Simulation summary

When antifluorite SnMg2 in Fm-3m is calculated with r2SCANh, the bulk modulus is 48 GPa. Experiment gives SnMg2 (Fm-3m) a bulk modulus of 41.66 GPa (298 K, adiabatic).
When rock-salt BaO in Fm-3m is calculated with r2SCAN, Reuss's bound at 300 K, the bulk modulus is 72 GPa. As measured, BaO (Fm-3m) has a bulk modulus of 69 GPa (NaCl type).
We ran BLYP on ThO2 in Fm-3m and found that its bulk modulus is 176 GPa. Measurements on it find a bulk modulus of 193 GPa (fluorite).
When Pb5Ge3O11 in P3 is calculated with BLYP, the bulk modulus is 26 GPa. Experiment gives it a bulk modulus of 39.44 GPa (trigonal, single crystal, 298 K, Hill average of single-crystal constants, adiabatic, resonance).
We ran r2SCAN+rVV10 on hexagonal ReB2 and found that its bulk modulus is 359 GPa. As measured, it has a bulk modulus of 360 GPa (hexagonal ReB2, synchrotron powder XRD in diamond anvil cell).
We ran RPBE on yttrium iron garnet (Fe5Y3O12) and found that its bulk modulus is 133 GPa. In the lab, it shows a bulk modulus of 161.5 GPa (garnet, single crystal, 296 K, from single-crystal stiffnesses).
When bismuthinite (Bi2S3) in Pnma is calculated with AM05, the bulk modulus is 27 GPa. Experiment gives it a bulk modulus of 36.6 GPa (pressure-volume equation of state).
When rock-salt LiF is calculated with r2SCAN+rVV10, the bulk modulus is 80 GPa. When LiF (Fm-3m) is measured, the bulk modulus is 69.8 GPa (rocksalt, low-temperature limit).
When La3S4 in I-43d is calculated with r2SCAN, the bulk modulus is 79 GPa. Experiment gives it a bulk modulus of 74 GPa.
We ran OFR2 on half-Heusler SnNiHf in F-43m and found that its bulk modulus is 139 GPa.
When AlB2-type TaB2 in P6/mmm is calculated with HSE06, the bulk modulus is 326 GPa. In experiments on TaB2 (P6/mmm), the bulk modulus is 336.3 GPa (AlB2-type hexagonal, powder, equation of state from high-pressure X-ray diffraction).
We ran r2SCAN+D4 on CrNaSi2O6 pyroxene and found that its bulk modulus is 135 GPa. When CrNaSi2O6 (C2/c) is measured, the bulk modulus is 134 GPa (with a fitted pressure derivative of 2.0, by high-pressure x-ray diffraction, on a single crystal).